- Pb₂OICl [Cmme, orthorhombic]: r2SCAN+rVV10 ΔE_f -1.2 eV/atom
- Sr₂Ir₃Pt₃B₄ [P6/mmm, hexagonal]: r²SCAN crystal density 13.50 g/cm³, cohesive energy per atom 6.10 eV/atom, electronic DOS g(E_F) 0.30 per eV per atom
- tetraphosphorus pentasulfide (P₄S₅) [P2₁, monoclinic]: r2SCAN+D4 volume 25 A^3/atom; vs experiment: P4S5 (P21/m): volume = 23.20 Å³/atom (diffraction)
- Pd3Pb2S2 [C2/c]: r²SCAN volume 21 A^3/atom
- Rb2MoF6 [I4/mmm]: r2SCAN+U crystal density 3.87 g/cm³, ΔE vs. competing phases -29 meV atom⁻¹
- silica sodalite (SiO₂) [Im3̄m, cubic]: HSE06 calculated minimum direct energy gap 7.17 eV; vs experiment: SiO2 (P42/mnm): optical gap = 8.75 eV (single crystal, 290 K, optical absorption threshold)
- Hf₃BN [P2₁/m, monoclinic]: r²SCAN volume 14 A^3/atom
- Cs₂Ag₂F₅ [P4/mmm, tetragonal]: r²SCAN (remark: the magnetic order is undecided) net magnetic moment μ 0.0 μ_B/atom
- TiIrSi [Pnma, orthorhombic]: r²SCAN net magnetic moment μ 0.0 μ_B/atom
- cerium(IV) silicate (CeSiO₄) [I4₁/amd, tetragonal]: HSE06 ΔE_f -3.2 eV/atom; vs experiment: formation enthalpy = -1972 kJ/mol (powder, 298 K, oxide melt solution calorimetry)
- Co₂NiGa₂ [I4/mmm, tetragonal]: r²SCAN ΔE_f -0.2 eV/atom
- CaRh2As2 [P3221]: PBEsol ΔE_f -0.8 eV/atom